Calculated properties

DFT-HSE06 run on Nb2Mo2O11 (space group C2/m) finished: calculated band gap = 3.54 eV
DFT-HSE06 run on CaMgZnN2 (space group P3m1) finished: calculated band gap = 2.38 eV; vs expt.: CaMgZnN2 (alloy, P-3m1): band gap = 2.45 eV (300 K, band-to-band photoluminescence peak)
DFT-PBE run on ThRh3CdS2 (space group R-3m) finished: calculated band gap = 0.00 eV
GW (G₀W₀@r²SCAN) run on lithium aluminum disulfide (space group Pna21), start: r²SCAN finished: calculated band gap = 6.31 eV
DFT-PBE run on LiDy3Rh3 (space group R-3) (remark: 4f levels left out) finished: calculated band gap = 0.00 eV
DFT-r2SCAN run on YCuZn (space group Pnma) finished: calculated band gap = 0.00 eV
DFT-r2SCAN run on Mg3OsH6 (space group Cm) finished: calculated band gap = 1.69 eV
DFT-HSE06 run on CdGa2SiSb4 (space group I-42m) finished: calculated band gap = 0.71 eV
DFT-HSE06 run on Cd2AsCl2 (space group P21/c) finished: calculated band gap = 1.91 eV
DFT-HSE06 run on 2H-WSe2 (space group P63/mmc) finished: calculated band gap = 1.45 eV; vs expt.: band gap = 1.2 eV (layer-type)
DFT-r2SCAN run on TiTeBr (space group Pm) finished: calculated band gap = 0.13 eV
DFT-HSE06 run on TlYTe2 (space group R-3m) finished: calculated band gap = 1.18 eV
r²SCANh run on NaLiAl2S4 (space group Pc) finished: calculated band gap = 5.08 eV
DFT-HSE06 run on CrGeO4 (space group I41/a) finished: calculated band gap = 1.67 eV
DFT-HSE06 run on BaCo2OS2 (space group Pmmn) finished: calculated band gap = 3.12 eV
DFT-HSE06 run on t-sodium thiophosphate finished: calculated band gap = 3.44 eV; vs expt.: band gap = 4.05 eV (powder, UV-vis diffuse reflectance)
DFT-HSE06 run on platinum dioxide (space group R-3m) finished: calculated band gap = 3.05 eV; vs expt.: PtO2 (P-3m1): band gap = 1.3 eV (film, optical)
DFT-r2SCAN run on TiCoOsGa (space group F-43m) finished: calculated band gap = 0.00 eV
DFT-HSE06 run on Rb2Pt3Se4 (space group Fmmm) finished: calculated band gap = 1.86 eV
HSEsol run on Rb2AgGaBr6 (space group Fm-3m) finished: calculated band gap = 1.00 eV
DFT-r2SCAN run on BiCrS3 (space group Pnma) finished: calculated band gap = 1.17 eV
DFT-HSE06 run on Bi3Te3BrCl2 (space group P31m) finished: calculated band gap = 1.81 eV
r²SCAN+rVV10 run on NaTa2S4 (space group P-3m1) finished: calculated band gap = 0.00 eV
DFT-HSE06 run on hexagonal lithium strontium phosphate finished: calculated band gap = 6.16 eV
GW (G₀W₀@HSE06) run on Sr2BN2(N3) (space group R-3m), start: HSE06 finished: calculated band gap = 4.59 eV
DFT-HSE06 run on TlBiSnS4 (space group Pmma) finished: calculated band gap = 1.60 eV
DFT-r2SCAN run on CsMnScTe3 (space group Cmcm) finished: calculated band gap = 1.39 eV
DFT-HSE06 run on double perovskite Ba2CdWO6 (space group Fm-3m) finished: calculated band gap = 4.63 eV
DFT-r2SCAN run on CsCrICl2 (space group I4/mcm) finished: calculated band gap = 0.00 eV
DFT-r2SCAN run on PbHgF3 (space group Cmce) finished: calculated band gap = 2.65 eV
DFT-HSE06 run on NaAlS2 (space group C2/c) finished: calculated band gap = 4.37 eV
DFT-HSE06 run on LaYBeO4 (space group P21/c) finished: calculated band gap = 5.40 eV